Formula	Symmetry	measured	Functional	Remark	Result
CrBr3	R-3	a = 6.29, c = 18.3 Å (DO5)	revPBE+D3	D3 may have made this false	lattice parameter a 6.269 Å; c-axis length 17.881 Å
orthorhombic lanthanum rhodium oxide	-	volume 12.43 Å³/atom (294 K, diffraction)	HSE06	-	average volume per atom 12.3 Å3/atom